Computed values

Formula, Symmetry, Case, Functional, Remark, Result, measured
gas-phase ligand exchange SiH3N(CH3)2 + Zn(C2H5)2 → SiH3CH2CH3 + Zn(N(CH3)2)(C2H5), -, -, CCSD(T)//ωB97X-D3(BJ), not checked against measurements, heat of reaction ΔH at 298 K 10.1 kJ mol⁻¹, -
InGaZnO4 in the amorphous phase, -, "Zn atom (bonded to 4 O; 2.76 Å from the defect) at an O vacancy (charge +2; the missing O was bonded to 1 In, 1 Ga and 1 Zn; nearest metals In at 2.2 Å, Ga at 2.4 Å, Zn at 2.7 Å, Zn at 2.8 Å and In at 3.2 Å)", LAK on r2SCAN geometries, such values missed their lab check; a learned potential made the glass, QCC C_Q for Zn-67 19.6 MHz, -
"anatase TiO2 (100) (bulk I41/amd, free-standing slab, 8 cation layers)", -, "2×1 cell, with 2 × (O replaced by 2 F) on each face per 72 Å² cell", PBEsol on r2SCAN+rVV10 geometries, not checked against measurements; these methods wrongly put other TiO2 phases below rutile, energy relative to the bulk rutile (P42/mnm) phase and free HF and H2O at 0 K -56.2 meV per cation; energy of the bulk counterpart above bulk rutile (P42/mnm) -63.4 meV per cation, -
additional ruthenium atom in the amorphous W2C matrix, -, "relaxation started from the biggest holes in the network, averaged over sites", PBEsol on r2SCAN geometries, not checked against measurements; a learned potential made the glass; the glass settled further at some sites, heat of solution relative to bulk Ru 0.48 eV, -
Mo(NH3)F5(ad) → Mo(NH2)F5(ad) + H(ad) on β-Mo2N(001) (Mo/N-terminated), -, -, optB88-vdW//rev-vdW-DF2, the same calculation in rev-vdW-DF2 missed its lab check, energy barrier for the surface reaction from the adsorbed initial state 1.34 eV, -
aqueous reaction with reactants H2O and SiH(OH)(SiH3)(OSiH3) and products Si(OH)2(SiH3)(OSiH3) and H2, -, "undissociated species, c = 1 mol/L, pure H2O as implicit solvent only", ωB97M-V/C-PCM//B3LYP-D4, checked against only a few measurements, reaction free energy at 25 °C -100.3 kJ mol⁻¹, -
CH3CHO* dissociation to CH2CHO* + H* at the (111) surface of copper, -, -, rev-vdW-DF2, this method missed its lab check, "energy barrier for the surface reaction from the adsorbed initial state 0.98 eV; Ea,app (from the gas-phase reactant) 0.62 eV", -
Au, Fm-3m, Hf on Au's site at the intrinsic stacking fault on (111), r2SCAN (VASP), not checked against measurements, "ΔE_seg (site adjacent to the fault plane, nearest position, negative = segregation favored) 0.036 eV; E_seg at the most stable site near the fault, negative for binding 0.001 eV", -
gaseous ZnEt(NMe2)⁺, -, "doublet, cation of: (dimethylamido)(ethyl)zinc", ωB97X-D3(BJ), a structure keeps a stray imaginary mode, distance from the zinc centre to a ligand carbon atom 1.928 Å; distance between the zinc and nitrogen atoms 1.960 Å; ∠C–Zn–N 180 degrees, -
a single Mo adatom on two layers of pseudomorphic Pd on Ru(0001), -, -, transition-state theory on r2SCAN+rVV10, "not checked against measurements; functionals disagree on its spin; the added element's arrangement is assumed; only a scale, as the barrier is under 3 kT", "rate constant k_hop(250 °C) per path, easiest direction 2.1e+11 s⁻¹; rate constant k_hop(400 °C) per path, easiest direction 3.6e+11 s⁻¹", -
"bare NiSi (010) substrate (Pnma axes, b < a, c)", -, "surface Si atom (bonded to 4 Ni and Si, and to N of the adsorbate; 0.2 Å above the adsorbate-free surface's top heavy atom) beside intact adsorbed SiMe3(NMe2), surface coverage 0.89 nm⁻²", PBEsol ΔSCF on r2SCAN+rVV10 geometries, "its lab check passed, but had no case like this; the thin slab distorts; the surface is metastable, as it has a lower form", Si 2p3/2 core-level binding energy relative to EF (calibrated against one experimental peak) 100.06 eV; Si 2p3/2 core-level shift with respect to the substrate line 0.29 eV, -
the gas-phase dissociation SiCl2I2 → SiCl2I + I, -, -, CCSD(T)//ωB97X-D3(BJ), not checked against measurements, D_0 2.95 eV, -
"HBr-adsorbed a-HfO2 (5.0 HBr/nm², initially bare surface)", -, in-plane supercell area: 1.20 nm2, r2SCAN+rVV10, "a rebuilt layer, which a real surface needn't reach; one patch of a glass that a learned potential made", "⟨q_Bader⟩ before modification, surface O sites taking up 1 added H -1.31 e; mean net atomic charge (Bader) after modification, surface O with 1 added H neighbors -1.32 e; ⟨d(O–Hf)⟩ of the intact back bonds before modification for surface O bonded to 1 of the added H atoms 2.061 Å; post-modification average O–Hf back-bond distance (unbroken bonds) at surface O sites with 1 added H 2.188 Å", -
the reaction Al(N(CH3)2)2* + RuCl2(CO)3* → Al(N(CH3)2)2Cl* + RuCl(CO)3* on Al-terminated RuAl(100), -, -, harmonic transition-state theory on RPBE//rev-vdW-DF2, "close to its periodic image, so may depend on the cell's size; a lower path, on which other bonds change too, may exist; a lower minimum lies just before the saddle", "log10(kf/s⁻¹) at 200 °C, per site at unit coverages 7.6; log10(kf/s⁻¹) at 300 °C, per site at unit coverages 8.4; log10(kf/s⁻¹) at 400 °C, per site at unit coverages 9.0", -
ZnO, -, "F-Sn pair (F_O–Sn_Zn), charge state +1", r²SCAN, such values missed their lab check, "initial-state O 1s core-level binding energy shift relative to pristine bulk for an atom 3.1 Å from the defect center (3rd highest value among 3 inequivalent site types at that distance) 0.65 eV; O 1s BE(defective) − BE(pristine), initial state only, single atom, 2nd highest value of 3 kinds of site at 3.1 Å from the defect centre 0.75 eV; initial-state ΔEB(O 1s) w.r.t. perfect crystal (mean of 2 atoms at r = 3.1 Å from defect center, highest-valued of 3 site types at this r) 0.81 eV; mean initial-state O 1s binding energy shift of 2 atoms at 3.4 Å from the defect centre, relative to the pristine crystal 0.35 eV; mean initial-state O 1s binding energy shift of 2 atoms at 3.6 Å from the defect centre, relative to the pristine crystal 0.25 eV", -
amorphous GaZnO_x (Ga/Zn = 1/2), -, "O atom (bonded to 2 Ga and 1 Zn; 3.11 Å from the defect) at interstitial H (charge -1; as H on metal; nearest metals Zn at 1.6 Å, Zn at 1.7 Å, Zn at 2.9 Å, Ga at 3.0 Å and Zn at 3.2 Å)", LAK on r2SCAN geometries, "such values missed their lab check; a learned potential made the glass; usually not the lowest form at this charge; the sign means little, as η is near 1", ¹⁷O NMR quadrupolar coupling parameter C_Q 4.89 MHz, -
"CH2NH–MoSi2(110) adsorption system (tetragonal substrate, molybdenum/silicon surface termination)", -, -, detailed balance with unit sticking on rev-vdW-DF2, this method missed its lab check on binding energies, log₁₀ of the desorption rate coefficient in s⁻¹ at 200 °C -4.4; log₁₀ of the desorption rate coefficient in s⁻¹ at 300 °C -0.5; log₁₀ of the desorption rate coefficient in s⁻¹ at 400 °C 2.2, -
gas-phase DEA reaction e⁻ + LaF → La + F⁻, -, -, PBE0-D3(BJ)//ωB97X-D3(BJ), "not checked against measurements; includes a large, rough spin-orbit shift; an atom's spin-orbit lowering may be too small", thermochemical threshold Eth(0 K) 3.29 eV, -
tetragonal (P42/nmc) ZrO2 with Ce on 25% of the cation sites, -, "stress-free, one quasi-random Zr24Ce8O64 cell", LDA, not checked against measurements, one third of the trace of the optical dielectric tensor 6.21, -
a-InGaZnO (In:Ga:Zn = 3:1:1), -, "O atom (bonded to 2 In and 1 Ga; 3.74 Å from the defect) at an O vacancy (charge 0; the missing O was bonded to 2 In and 1 Ga; nearest metals Ga at 1.6 Å, In at 1.9 Å, In at 2.6 Å, In at 3.5 Å and In at 3.7 Å)", r²SCAN, such values missed their lab check; a learned potential made the glass; it may ionize in a larger cell, ¹⁷O NMR quadrupolar coupling parameter C_Q 5.47 MHz; ηQ 0.44, -
amorphous In-Zn oxide (In:Zn = 1:2), -, "O atom (bonded to 1 In and 3 Zn at 1.94 to 2.31 Å), defect-free, quenched sample 1", r2SCAN with semicore states, "such values missed their lab check; a learned potential made the glass; the sign means little, as η is near 1", ¹⁷O NMR quadrupolar coupling parameter C_Q 1.91 MHz, -
ZrSn2, Fddd, axes a < b < c, r²SCAN, -, lattice parameter along the a axis 5.686 Å; unit-cell parameter b 9.662 Å; c-axis lattice parameter 9.961 Å, "a = 5.643, b = 9.574, c = 9.927 Å (C54 (TiSi2 type), powder XRD, on the paper's own axes)"
4H-SiC, P6_3mc, "B-O pair (B_C–O_i), 4H polytype, charge +2, spin 1/2, on the quasi-cubic site of C, about Cs symmetry, nucleus: Si with 3 C at 1.84 to 1.86 Å and 1 B at 1.96 Å, 1.96 Å from the atom with the most spin, mean of 2 alike", DD-PBE0 on HSE06 geometries, -, local spin population from Voronoi analysis 0.087 electrons, -
ZrAu3, Pmmn, a < b setting, GGA-PBEsol, not checked against measurements, Sharvin conductance per unit area through the (001) plane 0.393 ×10¹⁵ S/m²; Sharvin conductance per unit area through the (100) plane 0.476 ×10¹⁵ S/m²; Sharvin conductance per unit area through the (010) plane 0.717 ×10¹⁵ S/m²; Sharvin conductance per unit area through the (110) plane 0.551 ×10¹⁵ S/m²; Sharvin conductance per unit area through the (101) plane 0.468 ×10¹⁵ S/m²; Sharvin conductance per unit area through the (011) plane 0.563 ×10¹⁵ S/m², -
"dehydrated a-SiO2 surface carrying free OH groups (1.4 per nm²) alongside strained, exposed Si atoms", -, "Si atom (in Cl5Si2; bonded to 3 Cl and Si) of reacted Si2Cl6 (split into Cl5Si2 (on O) and Cl (on Si)), surface coverage 0.69 nm⁻²", r2SCAN+rVV10, "one small patch, and a learned potential made the glass; the surface is metastable, as it has a lower form; other products may be lower", shortest Si-Cl bond distance 2.03 Å; distance from Si to its farthest bonded Cl neighbor 2.04 Å; length of the Si–Si bond 2.36 Å; height h above the top non-H atom of the adsorbate-free slab 2.5 Å, -
isolated system of one neutral molybdenum atom and one neutral mercury atom, -, "b = 0 trajectory on the lowest electronic state found, as a function of relative translational energy", scalar-relativistic Hartree-Fock, not checked against measurements, r_min at 1000 eV 0.739 Å; r_min at 3000 eV 0.539 Å, -
ML-MoS2 with a substitutional F density of 2.9 nm⁻² on S sites, -, in-plane supercell area: 1.40 nm2, r2SCAN+rVV10, -, "mean Bader charge per added fluorine atom bonded to 2 Mo -0.72 e; d_F-Mo (avg.), added F bound to 2 Mo 2.144 Å", -
the first intermediate in the aqueous cleavage of the Si-Si bond of Si(GeH3)2(OH)-SiH3 (a cluster model of SiGe) by HF2⁻, -, "3 further explicit waters, etchant at 1 mol/L, associative path; at this point: adduct", B3LYP-D4/C-PCM, -, r(Si–Si_leaving) 2.349 Å; length of the new Si-F bond 1.815 Å; bond angle between the newly attached and departing groups 87 degrees, -
In2O3 in the amorphous phase, -, "O atom (of a hydroxyl; neighbours In at 2.27 Å (which has 6 O), In at 2.33 Å (6 O); H at 0.978 Å; 0.98 Å from the defect) at interstitial H (charge +1; as a hydroxyl; nearest metals In at 2.6 Å, In at 2.8 Å, In at 2.9 Å, In at 3.2 Å and In at 3.3 Å), 1 eV broadening, energies calibrated against the measured ZnO peak", r2SCAN with half a core hole, not checked against measurements; a learned potential made the glass, O K-edge absorption cross section at the 1st of 2 peaks 0.96 Mb; absolute height of the 2nd of 2 peaks in the oxygen K-edge absorption spectrum 1.41 Mb, -
"fluorinated β-Ga2O3(010), with 2.9 terminal F and 8.7 bridging F per nm²", -, "etch step HBr(g) → Br (on 1 Ga) + H (on 1 O) (HBr splitting its H-Br bond, starting over Ga and O), lateral cell size: 1.37 nm²", HSE06-D3(BJ)//r2SCAN+rVV10, "not checked against measurements; the surface is metastable, as it has a lower form", ΔE‡ relative to the adsorbed reactants 0.51 eV; relative TS energy (separated reactants = 0) -0.17 eV; reverse barrier height 0.62 eV, -
SiH3(NMe2) adsorbed on a free monolayer of WS2, -, "coverage 0.72 per nm², intact", ωB97M-V//r2SCAN+rVV10, not checked against measurements, adsorbate binding energy Eb (more negative = stronger binding) -0.55 eV, -
bulk MgF2, P42/mnm, etch reaction MgF2(s) + HCl(g) → MgFCl(g) + HF(g), r2SCAN+rVV10, -, ΔE_overall per atom removed 4.16 eV, -